First-principles data

NbTaCTe2 [P3m1] by r2SCAN+rVV10 → elastic shear modulus 47.0 GPa, Young's modulus E 113 GPa, Poisson ratio (ν) 0.20, mass density 9.08 g/cm³, bulk modulus of elasticity 52.1 GPa, universal anisotropy index A^U 2.7
C13H8ClCuN5O [P21/m] by r2SCAN+rVV10 → elastic shear modulus 7.4 GPa, Young's modulus E 19.6 GPa, Poisson ratio (ν) 0.32, mass density 1.99 g/cm³, bulk modulus of elasticity 16.8 GPa, universal anisotropy index A^U 3.2
MgK2Cl4 [I4/mmm] by r2SCAN+rVV10 → elastic shear modulus 12.9 GPa, Young's modulus E 33.5 GPa, Poisson ratio (ν) 0.30, mass density 2.18 g/cm³, bulk modulus of elasticity 27.3 GPa, universal anisotropy index A^U 0.91
LiGaN4H8 [P21/c] by r2SCAN+rVV10 → elastic shear modulus 10.5 GPa, Young's modulus E 26.7 GPa, Poisson ratio (ν) 0.27, mass density 2.01 g/cm³, bulk modulus of elasticity 18.4 GPa, universal anisotropy index A^U 1.2
FeCuO [P4/nmm] by r2SCAN meta-GGA → elastic shear modulus 60.3 GPa, Young's modulus E 162 GPa, Poisson ratio (ν) 0.34, mass density 7.28 g/cm³, bulk modulus of elasticity 173 GPa, universal anisotropy index A^U 0.64
dysprosium aluminum borate [R32] by r2SCAN meta-GGA → elastic shear modulus 91.5 GPa, Young's modulus E 239 GPa, Poisson ratio (ν) 0.31, mass density 4.43 g/cm³, bulk modulus of elasticity 197 GPa, universal anisotropy index A^U 0.81
cadmium oxide [P63mc] by r2SCAN meta-GGA → elastic shear modulus 16.3 GPa, Young's modulus E 46.5 GPa, Poisson ratio (ν) 0.43, mass density 6.54 g/cm³, bulk modulus of elasticity 107 GPa, universal anisotropy index A^U 0.14; vs experimental value: CdO (Fm-3m): bulk modulus 150 GPa (powder, high-pressure X-ray diffraction); CdO (cubic, Fm-3m): density 8150 kg/m³ (298 K)
RuGaMnO6 [P42nm] by r2SCAN+U → elastic shear modulus 101 GPa, Young's modulus E 264 GPa, Poisson ratio (ν) 0.31, mass density 5.96 g/cm³, bulk modulus of elasticity 229 GPa, universal anisotropy index A^U 3.2
Zr6In5Al [Immm] by r2SCAN meta-GGA → elastic shear modulus 57.1 GPa, Young's modulus E 144 GPa, Poisson ratio (ν) 0.26, mass density 7.39 g/cm³, bulk modulus of elasticity 102 GPa, universal anisotropy index A^U 0.76
Nb3P [I-4] by r2SCAN meta-GGA → elastic shear modulus 77.7 GPa, Young's modulus E 207 GPa, Poisson ratio (ν) 0.33, mass density 7.80 g/cm³, bulk modulus of elasticity 205 GPa, universal anisotropy index A^U 0.28; vs experimental value: Nb3P (P42/n): density 7.875 g/cm³ (X-ray)
Zn4SrSi3 [P4/mmm] by r2SCAN meta-GGA → elastic shear modulus 42.2 GPa, Young's modulus E 107 GPa, Poisson ratio (ν) 0.27, mass density 4.98 g/cm³, bulk modulus of elasticity 75.9 GPa, universal anisotropy index A^U 0.35
AlCr4B6 MAB phase by r2SCAN meta-GGA → elastic shear modulus 193 GPa, Young's modulus E 453 GPa, Poisson ratio (ν) 0.17, mass density 5.33 g/cm³, bulk modulus of elasticity 229 GPa, universal anisotropy index A^U 0.06
Ta2ZrC [Cmmm] by r2SCAN meta-GGA → elastic shear modulus 51.8 GPa, Young's modulus E 142 GPa, Poisson ratio (ν) 0.37, mass density 11.9 g/cm³, bulk modulus of elasticity 188 GPa, universal anisotropy index A^U 31
CrCoRuAl [F-43m] by r2SCAN meta-GGA → elastic shear modulus 127 GPa, Young's modulus E 314 GPa, Poisson ratio (ν) 0.24, mass density 7.97 g/cm³, bulk modulus of elasticity 200 GPa, universal anisotropy index A^U 0.29
AlFe2Si [Pm-3m] by r2SCAN meta-GGA → elastic shear modulus 140 GPa, Young's modulus E 351 GPa, Poisson ratio (ν) 0.25, mass density 6.44 g/cm³, bulk modulus of elasticity 235 GPa, universal anisotropy index A^U 0.14
In2Ag2SiS6 [Cc] by r2SCAN meta-GGA → elastic shear modulus 17.6 GPa, Young's modulus E 45.7 GPa, Poisson ratio (ν) 0.30, mass density 4.34 g/cm³, bulk modulus of elasticity 38.0 GPa, universal anisotropy index A^U 0.26; vs experimental value: density 4.443 g/cm³ (monoclinic, calculated from X-ray cell)
C26H46O4 [P-1] by r2SCAN+rVV10 → elastic shear modulus 6.7 GPa, Young's modulus E 17.4 GPa, Poisson ratio (ν) 0.30, mass density 1.20 g/cm³, bulk modulus of elasticity 12.3 GPa, universal anisotropy index A^U 8.6
Sc4MgAgZn2 [R-3m] by r2SCAN meta-GGA → elastic shear modulus 39.1 GPa, Young's modulus E 99.6 GPa, Poisson ratio (ν) 0.28, mass density 4.63 g/cm³, bulk modulus of elasticity 73.9 GPa, universal anisotropy index A^U 1.2
WNbSi4 [C2/m] by r2SCAN meta-GGA → elastic shear modulus 169 GPa, Young's modulus E 398 GPa, Poisson ratio (ν) 0.18, mass density 7.69 g/cm³, bulk modulus of elasticity 203 GPa, universal anisotropy index A^U 0.63
CuIr2La2 [Immm] by r2SCAN meta-GGA → elastic shear modulus 23.5 GPa, Young's modulus E 65.9 GPa, Poisson ratio (ν) 0.40, mass density 11.3 g/cm³, bulk modulus of elasticity 111 GPa, universal anisotropy index A^U 1.7
Rh2PdTe6 [C2/m] by r2SCAN+rVV10 → elastic shear modulus 33.6 GPa, Young's modulus E 88.6 GPa, Poisson ratio (ν) 0.32, mass density 8.15 g/cm³, bulk modulus of elasticity 77.0 GPa, universal anisotropy index A^U 0.69
Au5Ca4Si3 [Cm] by r2SCAN meta-GGA → elastic shear modulus 38.8 GPa, Young's modulus E 100 GPa, Poisson ratio (ν) 0.29, mass density 8.25 g/cm³, bulk modulus of elasticity 80.0 GPa, universal anisotropy index A^U 0.23
Y4FeGa12 [Im-3m] by r2SCAN meta-GGA → elastic shear modulus 54.2 GPa, Young's modulus E 133 GPa, Poisson ratio (ν) 0.23, mass density 6.62 g/cm³, bulk modulus of elasticity 82.4 GPa, universal anisotropy index A^U 0.01
Ru2Zr3Sc2 [C2/m] by r2SCAN meta-GGA → elastic shear modulus 33.8 GPa, Young's modulus E 91.2 GPa, Poisson ratio (ν) 0.35, mass density 6.46 g/cm³, bulk modulus of elasticity 100 GPa, universal anisotropy index A^U 0.75